First-principles data

According to PET-OMat-S+D3(BJ) (machine-learned potential), cubic BaCaTi2O6 (space group Fm-3m, No. 225) ((001) in-plane biaxial strain of -1.2%) has a total energy per atom referenced to zero strain of 4.049 meV per atom and a half-trace of the in-plane stress tensor (compression negative) of -4.519 GPa.
Experimentally, Ni2La3B2N3 (I4/mmm) has a = 3.729, c = 20.562 Å (diffraction) and a density of 6.942 g/cm³ (tetragonal, calculated from X-ray cell). According to r2SCAN, Ni<sub>2</sub>La<sub>3</sub>B<sub>2</sub>N<sub>3</sub> (space group I4/mmm) has a unit cell dimension a of 3.757 Å, a c lattice constant of 19.88 Å, a ρ of 7.072 g cm⁻³, an average nearest-neighbor distance of 2.038 Å, a shortest La–neighbor distance in the first coordination shell of 2.540 Å and a longest La bond length in the first coordination shell of 2.657 Å.